DFT results

NaIn2 [P6_3/mmc, no. 194] by DFT (r2SCAN) -> mean atomic volume 26.4 Å³/atom
ScAuO2 [P63/mmc] by AM05 -> mean atomic volume 13.6 Å³/atom
Pt2Al3 [P-3m1], +1% uniaxial strain along [0001] by DFT (PBE) -> mean atomic volume 16.5 Å³/atom
GaBAs2 [R3m, no. 160], +2.4% biaxial strain in the (0001) plane by DFT (PBEsol) -> mean atomic volume 18.7 Å³/atom
WTiGe2Si2 [P4mm, no. 99] by DFT (LDA) -> mean atomic volume 14.2 Å³/atom
matlockite-type BaFI by PBE+D3(BJ) -> mean atomic volume 29.3 Å³/atom [experiment: volume 28.74 Å³/atom (diffraction)]
wurtzite zinc(II) sulfide by revPBE+D3(BJ) -> mean atomic volume 19.7 Å³/atom [experiment: volume 19.81 Å³/atom (diffraction)]
Ni2Ga3 [P-3m1, no. 164], -1% biaxial strain in the (0001) plane by DFT (PBEsol) -> mean atomic volume 13.3 Å³/atom [experiment: unstrained Ni2Ga3 (P-3m1): volume 13.89 Å³/atom (diffraction)]